- Li2RaGeSe4 (I-42m, #121), (001) in-plane biaxial strain of -0.8%: r2SCAN+D3(BJ)-ATM strain energy Es 0.733 meV/atom, average of the two in-plane principal stresses (tension taken as positive) -0.555 GPa
- Rb2SrPb2Se4 (C2/m, #12): DFT (r2SCAN) orientationally averaged effective hole mass (harmonic average) 1.047 m0, maximum zone-centre phonon frequency ω_max of the modelled cell 178.9 cm-1
- TiMoSi (P4/nmm, #129): PET-OMat-S (machine-learned potential) (remark: without LO-TO splitting) ω_max(Γ) 380 cm-1
- NbVNi2 (Imma, #74): DFT (LDA) (remark: doubtful: it includes the strain energy of another functional's geometry) formation enthalpy -0.1 eV/atom
- Y2ZrO5 (Cmc2_1, #36), at the lattice parameters of Bi2ZrO5: LC-ωPBE theoretical energy band gap 10.0 eV
- Y2Pt2Au (Immm): PET-OMat-S (machine-learned potential) volume per atom 22 Å³/atom
- Ga4P3As (P3m1, #156): MS2 volume per atom 21 Å³/atom
- Cd3HgS2Se2 (R3m, #160), shear strain of +2.25% between the [0001] and [11-20] directions: TASK theoretical energy band gap 1.2 eV
- KAs4O6Br (P6/mmm), on the lattice of KAs4O6Cl: hybrid DFT (HSE06) theoretical energy band gap 4.2 eV
- Mg2VI6 (P-31m, #162): vdW-DF2 (remark: doubtful) orientationally averaged effective hole mass (harmonic average) 2.754 m0
- MgLaAl2 (P4/mmm, #123): DFT (r2SCAN) density ρ 3.804 g cm⁻³, average nearest-neighbor distance ⟨dNN⟩ 3.217 angstrom, cell length a 4.582 angstrom, cell parameter along the c axis 4.516 angstrom, average distance from the Al site to its 12 nearest neighbors 3.224 angstrom
- PdSi2 (I4/mcm, #140), at the lattice parameters of CoSi2: DFT (r2SCAN) lowest ω_opt(Γ) (< 0 if imaginary) -97.02 cm-1
- Pd6FeCoAg4 (I4/mmm, #139): PET-OMat-S (machine-learned potential) (remark: not the ground state) Voigt–Reuss–Hill shear modulus 44.63 GPa, VRH-averaged elastic modulus E 120.1 GPa, maximum zone-centre phonon frequency ω_max of the modelled cell 230.3 cm-1, alloy formation enthalpy from the P4/mmm parent compounds Pd3FeAg2 and Pd3CoAg2 -9.451 meV/atom, isotropic Poisson ratio (VRH) 0.346, longitudinal acoustic velocity (polycrystalline average) 4.232 km s⁻¹
- Pb2TiF8 (C2/m, #12): rVV10 lowest ω_opt(Γ) (< 0 if imaginary) 60.96 cm-1
- ZrS (P4/nmm): AM05+SOC volume per atom 17 Å³/atom [experiment: volume = 19.88 Å³/atom (diffraction)]
- cobalt monosilicide (CoSi) (Pnma, #62): DFT-PBEsol near-Fermi-level density of states (DOS, window half-width ≈ 0.2 eV) 0.596 states/eV per atom
- VRuPtAu (Pmmm, #47), (100) in-plane biaxial strain of -1.5%: DFT (r2SCAN) (remark: doubtful) cell length a 3.880 angstrom, b-axis length 3.811 angstrom, cell parameter along the c axis 3.986 angstrom, density ρ 15.33 g cm⁻³, average nearest-neighbor distance ⟨dNN⟩ 2.719 angstrom, minimum first-shell coordination distance d_min of V 2.719 angstrom
- Sr8RuIr3 (Pm-3m, #221), +2% axial strain in the [111] direction: HISS theoretical energy band gap 0.0 eV
- Ba2Ga (I4/mmm, #139): PET-MAD-S 1.6 (machine-learned potential) formation enthalpy -0.3 eV/atom
- CuAl3P2Se2 (P-4m2, #115): DFT-PBEsol (remark: doubtful) low-frequency dielectric constant 10
- MgZnSe2 (R3m), -3.6% biaxial strain in the (0001) plane: evGW0@r2SCAN theoretical energy band gap 3.4 eV
- MoNi3 (P63/mmc): DFT (r2SCAN) formation enthalpy 0.0 eV/atom
- BaMgO2 (P4/nmm, #129): EV93 electron effective mass m* 0.55 m0
- PdAg7 (Fm-3m): DFT-PBEsol lowest ω_opt(Γ) (< 0 if imaginary) 80.16 cm-1, electron-phonon interaction constant lambda 0.084, electronic mean free path ℓ at room temperature 65.54 nm
- BaSrLaRuO6 (R3, #146), +3% axial strain along [11-20] at fixed cross-section: hybrid DFT (HSE06) (remark: not the ground state) lowest ω_opt(Γ) (< 0 if imaginary) 88.05 cm-1
- InAlPAs (Pmm2, #25): PET-MAD-S 1.6 (machine-learned potential) volume per atom 24 Å³/atom
- Pt3Au2 (P-3m1, #164), (11-20) in-plane biaxial strain of +2%: mBEEF near-Fermi-level density of states (DOS, window half-width ≈ 0.2 eV) 0.835 states/eV per atom, strain energy Es 11.62 meV/atom, average of the two in-plane principal stresses (tension taken as positive) 6.121 GPa
- MgSiP2O8 (C2/m, #12): DFT (r2SCAN) theoretical lowest direct band-gap energy E_dir 5.992 eV
- Ca4AsSeSCl (I-4m2), +0.5% uniaxial strain along [100]: DFT (r2SCAN) (remark: without LO-TO splitting) ω_max(Γ) 230 cm-1
- ScPd5As (P4/mmm, #123): HSE12s+SOC volume per atom 16 Å³/atom
- Fr3Cs3H2Br4 (C2/m): DFT (r2SCAN) volume per atom 45 Å³/atom
- KCa2InCl6 (R3, #146): MS2 (remark: doubtful: it includes the strain energy of another functional's geometry) formation enthalpy -2.1 eV/atom